| Formula | Space group | Functional | Second-order elastic constant C33 [GPa] | Second-order elastic constant C44 [GPa] | Second-order elastic constant C66 [GPa] | measured |
|---|---|---|---|---|---|---|
| rock-salt yttrium monosulfide | #225 | BEEF-vdW | 227 | 21.5 | 21.5 | C44 = 30 GPa |
| bcc iron | - | RPBE | 248 | 84.0 | 84.0 | C44 = 116 GPa (α, 298 K) |
| alpha-magnesium orthosilicate | - | DFT (PBEsol) | 312 | 77.1 | 64.6 | - |
| cubic CsPbCl3 | Pm-3m | revPBE | 40.4 | 5.6 | 5.6 | C44 = 5.04 GPa (by ultrasound) |
| orthorhombic samarium aluminate | #62 | DFT (LDA) | 411 | 148 | 145 | - |
| wurtzite cadmium sulfide | #186 | HSEsol | 99.8 | 16.4 | 18.2 | C33 = 93.8 GPa (wurtzite, 300 K), C44 = 15 GPa (wurtzite, 300 K), C66 = 16.3 GPa (wurtzite, single crystal) |
| Fe3P | I-4 | r²SCAN+rVV10 | 295 | 87.6 | 114 | - |
| cubic rhodium triantimonide | #204 | r²SCAN+D3 | 202 | 53.7 | 53.7 | - |